Computed values

r2SCAN meta-GGA predicts that Na4MgN in P4/nmm has a bulk modulus of 15 GPa.
r2SCAN meta-GGA gives InNb3S6 in P-62m, No. 189 a √⟨v_F²⟩ of 3.40 10⁵ m/s.
r2SCAN meta-GGA predicts that a (114)-oriented CuB3P2S2 surface in P-4m2, No. 115 has a surface energy per unit area of 1.02 J/m².
r2SCAN+rVV10 predicts that Mo3B2S9 in P-62m, No. 189 has a calculated VBM–CBM gap of 1.27 eV.
r2SCAN+rVV10 gives HgTe2 in P-421m, No. 113 a mass density of 7.51 g/cm³, an energy relative to competing phases of 22 meV atom⁻¹ and an E_coh per atom of 2.00 eV per atom.
r2SCAN meta-GGA gives the (111) surface of MgAl3 in Pm-3m a vacuum work function of 3.90 eV.
r2SCAN meta-GGA predicts that HfTaAl6 in P4/mmm, No. 123 has a shear modulus μ of 107 GPa and an elastic modulus (E) of 251 GPa.
HSE06+D3 gives Bi2Sn2Se5 in P-3m1, No. 164 a total magnetic moment per atom of 0.00 μB per atom.
r2SCAN meta-GGA predicts that Ca3Ta4Nb2O12 in Cmm2, No. 35 has a calculated VBM–CBM gap of 1.47 eV.
r2SCAN+U gives Rb2NiF5 in P4/mmm a bulk modulus of 28 GPa.
Boltzmann equation in r2SCAN gives titanite-type CaAlSiO4F a wave-like tunneling fraction of the lattice thermal conductivity at room temperature from the Boltzmann transport equation with r2SCAN of 8.92 %, a κ_L anisotropy (max/min) at room temperature from the r²SCAN phonon BTE of 1.64, a lattice thermal conductivity along the least conductive direction at room temperature (BTE, r2SCAN) of 5.70 W/(m·K), a mean relative phonon linewidth at room temperature (BTE, r2SCAN) of 1.81 % and a r2SCAN direction-averaged lattice thermal conductivity κ_L at room temperature of 7.38 W/(m·K).
r2SCAN meta-GGA gives AlB2-type LuB2 in P6/mmm a mass density of 9.79 g/cm³, an energy relative to competing phases of -170 meV atom⁻¹, an E_coh per atom of 6.34 eV per atom and a DOS(E_F) of 0.26 per eV per atom. In the lab, it shows a density of 9.76 g/cm³ (AlB2 type, calculated from lattice constants).
r2SCAN+rVV10 predicts that PoTe in Fm-3m, No. 225 has an ω_p,mid/ω_p,max (principal values) of 1, a fraction of incident solar radiation absorbed by a flat surface of 2 %, a plasmonic figure of merit −ε′/ε″ at 350 nm of 15.24, a reflectivity R(λ = 350 nm) of 96 % and an absolute reflectance anisotropy between polarizations at 350 nm of 0 points.
HSE06 hybrid DFT gives NaNbO2 in P63/mmc a volume per atom of 10.8 Å3/atom. In the lab, it shows a volume of 11.01 Å³/atom (diffraction).
Eliashberg theory (on r2SCAN's linear response, with PBEsol's spin-orbit correction) gives ScHf4Tc3O in P4/mmm (spin-orbit: if heavy) a ξ_clean (r²SCAN, incl. spin-orbit coupling correction, if any) of 790 nm, a r2SCAN pairing gap variation over the Fermi surface, with spin-orbit correction if any of 213 % and an electron–phonon coupling constant times mean square phonon energy (r2SCAN, including any spin–orbit correction) of 229 meV².
r2SCAN meta-GGA predicts that RbBa3O2 in Cmcm has a mass density of 2.69 g/cm³, an energy relative to competing phases of 45 meV atom⁻¹, an E_coh per atom of 3.89 eV per atom and a DOS(E_F) of 0.53 per eV per atom.
r2SCAN meta-GGA predicts that PdAlSi in F-43m, No. 216 has a shear modulus μ of 34 GPa and an elastic modulus (E) of 93 GPa.
r2SCAN+U gives LiPdCrO4 in Imma, No. 74 a mass density of 5.17 g/cm³ and an energy relative to competing phases of -6 meV atom⁻¹.
r2SCAN meta-GGA gives Al4GeO8 in P-4m2, No. 115 (temperature: 300) a largest eigenvalue of κ_lat (r2SCAN, phonon BTE, T = 300 K) of 33.50 W/(m·K), an isotropic average of the lattice thermal conductivity tensor at room temperature without isotopic disorder (phonon Boltzmann equation, r2SCAN meta-GGA) of 33.67 W/(m·K), a Γ_4ph/Γ_total of heat-carrying phonons at room temperature (r2SCAN, BTE) of 1.8 %, a MFP below which phonons contribute 50% of κ_lat at room temperature (r²SCAN, BTE) of 130.0 nm, a r2SCAN phonon thermal conductivity in the a direction at room temperature from Boltzmann transport theory of 33.50 W/(m·K) and a κ_L along b at room temperature (r2SCAN, phonon BTE) of 33.50 W/(m·K).
r2SCAN meta-GGA gives CrTiN2 in R-3m an enthalpy of formation of -1.37 eV per atom.
r2SCAN+U gives TaV3O6 in R3, No. 146 a largest atom-resolved magnetic moment of 2.07 Bohr magnetons, a spontaneous magnetization of 0.22 T and a ferromagnetic stabilization energy relative to the lowest competing magnetic order of -107 meV per magnetic atom.
r2SCAN meta-GGA predicts that CoNiSi4 in R-3m, No. 166 has a volume per atom of 12.6 Å3/atom.
Boltzmann equation in the hybrid HSE06 predicts that FeCrO3 in R32, No. 155 has an off-diagonal share of the lattice thermal conductivity at room temperature in an HSE06 BTE calculation of 1.93 % and an average fractional linewidth Γ/ω at room temperature from the HSE06 phonon BTE of 1.30 %.
r2SCAN+U gives TlCuO in C2/c, No. 15 a mass density of 7.32 g/cm³ and an energy relative to competing phases of 36 meV atom⁻¹.
r2SCAN meta-GGA gives TmSiO in R-3m, No. 166 a volume per atom of 16.4 Å3/atom.
r2SCAN meta-GGA predicts that ScTi2B2N2 in R-3m, No. 166 has a shear modulus μ of 217 GPa and an elastic modulus (E) of 507 GPa.
r2SCAN meta-GGA gives Th6IrS4 in Cmcm, No. 63 a mass density of 10.21 g/cm³, an energy relative to competing phases of 61 meV atom⁻¹, an E_coh per atom of 6.60 eV per atom and a DOS(E_F) of 0.62 per eV per atom.
r2SCAN+rVV10 predicts that InGa2P3 in Imm2, No. 44 has a volume per atom of 21.8 Å3/atom.
G0W0 with spin-orbit coupling gives Li7I8 in C2/m a calculated VBM–CBM gap of 3.40 eV.
HSE06 hybrid DFT predicts that (OF2)(PF5) in P-1, No. 2 has a calculated VBM–CBM gap of 6.20 eV.
DD-r2SCANH with spin-orbit coupling predicts that GeSe in Cmc21, No. 36 has a calculated VBM–CBM gap of 0.97 eV. Experiment gives GeSe (Pnma) a band gap of 1.2 eV (optical).
r2SCAN+U predicts that TiW2O6 in P42/mnm, No. 136 has an enthalpy of formation of -2.41 eV per atom.